Simulation summary

Al2AsSb [P-4m2] / HSE06, with r2SCAN's spin-orbit correction / calculated energy gap of the cell's light-absorbing material: 1.16 eV
As2GaNa3 [Ibam], light: sun, lifetime: 1, gap: HSE06, bands: semilocal / HSE06, with r2SCAN's spin-orbit correction / calculated energy gap of the cell's light-absorbing material: 1.32 eV
AlAs2GaSeZn [P3m1] / HSE06, with r2SCAN's spin-orbit correction / calculated energy gap of the cell's light-absorbing material: 1.61 eV
LiBaSr2Sc2GaAs2O5 [I-4m2], light: sun, lifetime: 1, gap: HSE06, bands: semilocal / HSE06, with r2SCAN's spin-orbit correction / calculated energy gap of the cell's light-absorbing material: 1.69 eV
Mg2HgCdTe4 [Pmn21] / HSE06, with r2SCAN's spin-orbit correction / calculated energy gap of the cell's light-absorbing material: 1.68 eV
RhPS [Pca21], light: 405, lifetime: 1, gap: G0W0, bands: semilocal / G₀W₀@r2SCAN, with r2SCAN's spin-orbit correction / calculated energy gap of the cell's light-absorbing material: 2.08 eV
AlIn2Te3 [C2/m], light: sun, lifetime: 1, gap: HSE06, bands: semilocal / HSE06, with r2SCAN's spin-orbit correction / calculated energy gap of the cell's light-absorbing material: 1.42 eV
AlCu10Ga5In4S20 [I-4], light: 638, lifetime: 1, gap: HSE06, bands: semilocal / HSE06, with r2SCAN's spin-orbit correction / calculated energy gap of the cell's light-absorbing material: 1.81 eV
CsCuS [Cmcm], light: 450, lifetime: 1, gap: HSE06, bands: semilocal / HSE06, with r2SCAN's spin-orbit correction / calculated energy gap of the cell's light-absorbing material: 2.62 eV
C4I5K2Pt2Rb7 [P21/m] / HSE06, with r2SCAN's spin-orbit correction / calculated energy gap of the cell's light-absorbing material: 1.37 eV
HgS2Zn [I-42d], light: 638, lifetime: 1, gap: HSE06, bands: semilocal / HSE06, with r2SCAN's spin-orbit correction / calculated energy gap of the cell's light-absorbing material: 1.65 eV
KMgSb [P4/nmm], light: 520, lifetime: 1, gap: HSE06, bands: semilocal / HSE06, with r2SCAN's spin-orbit correction / calculated energy gap of the cell's light-absorbing material: 1.70 eV
ClRhS [R-3m] / HSE06, with r2SCAN's spin-orbit correction / calculated energy gap of the cell's light-absorbing material: 1.85 eV
chalcopyrite InLiSe2 [I-42d], light: 450, lifetime: 1, gap: HSE06, bands: semilocal / HSE06, with r2SCAN's spin-orbit correction / calculated energy gap of the cell's light-absorbing material: 2.51 eV [experimental value: InLiSe2 (Pna21): band gap = 2.8 eV (295 K, optical absorption)]
LiGa2AsSe2 [I-4m2], light: 520, lifetime: 1, gap: HSE06, bands: semilocal / HSE06, with r2SCAN's spin-orbit correction / calculated energy gap of the cell's light-absorbing material: 1.70 eV
CdSe2TeZn2 [Cc] / HSE06, with r2SCAN's spin-orbit correction / calculated energy gap of the cell's light-absorbing material: 1.86 eV
Sr3AsN [Pnma], light: sun, lifetime: 1, gap: HSE06, bands: semilocal / HSE06, with r2SCAN's spin-orbit correction / calculated energy gap of the cell's light-absorbing material: 1.55 eV
Ba4As2Te [Pnma] / HSE06, with r2SCAN's spin-orbit correction / calculated energy gap of the cell's light-absorbing material: 1.68 eV
Ga2Se4Zn [P-42c], light: 520, lifetime: 1, gap: HSE06, bands: semilocal / HSE06, with r2SCAN's spin-orbit correction / calculated energy gap of the cell's light-absorbing material: 2.16 eV [experimental value: Ga2Se4Zn (defective stannite, I-42m): band gap = 2.32 eV (single crystal, 298 K, optical absorption)]
LiGaAl2As2Se2 [Pmc21] / HSE06, with r2SCAN's spin-orbit correction / calculated energy gap of the cell's light-absorbing material: 2.04 eV
LaTaN2S [P4mm], light: lamp, lifetime: 1, gap: HSE06, bands: semilocal / HSE06, with r2SCAN's spin-orbit correction / calculated energy gap of the cell's light-absorbing material: 1.60 eV
BiAsTeSe2 [R3m] / HSE06, with r2SCAN's spin-orbit correction / calculated energy gap of the cell's light-absorbing material: 0.29 eV
AlCuSe3Zn [C2221], light: 520, lifetime: 1, gap: HSE06, bands: semilocal / HSE06, with r2SCAN's spin-orbit correction / calculated energy gap of the cell's light-absorbing material: 2.17 eV
Cu2S2SeSi [Imm2] / HSE06, with r2SCAN's spin-orbit correction / calculated energy gap of the cell's light-absorbing material: 1.26 eV
AlAs2InTeZn [Cm], light: sun, lifetime: 1, gap: HSE06, bands: semilocal / HSE06, with r2SCAN's spin-orbit correction / calculated energy gap of the cell's light-absorbing material: 1.55 eV
SSe7Zn8 [P-42m] / HSE06, with r2SCAN's spin-orbit correction / calculated energy gap of the cell's light-absorbing material: 2.31 eV
Cu3In2Ga3P2S6 [I-42m] / HSE06, with r2SCAN's spin-orbit correction / calculated energy gap of the cell's light-absorbing material: 1.75 eV
LiInTe2 [P-4m2] / HSE06, with r2SCAN's spin-orbit correction / calculated energy gap of the cell's light-absorbing material: 1.44 eV [experimental value: LiInTe2 (tetragonal, I-42d): band gap = 1.5 eV (direct)]
MgSb2Sn [I-42d] / HSE06, with r2SCAN's spin-orbit correction / calculated energy gap of the cell's light-absorbing material: 0.84 eV
CdGeN2 [I-42d], light: 520, lifetime: 1, gap: HSE06, bands: semilocal / HSE06, with r2SCAN's spin-orbit correction / calculated energy gap of the cell's light-absorbing material: 2.07 eV
Al6Cu5LiTe12 [C2] / HSE06, with r2SCAN's spin-orbit correction / calculated energy gap of the cell's light-absorbing material: 2.18 eV
orthorhombic AgInS2 / HSE06, with r2SCAN's spin-orbit correction / calculated energy gap of the cell's light-absorbing material: 1.65 eV [experimental value: band gap = 1.98 eV (300 K, polarized electroreflectance)]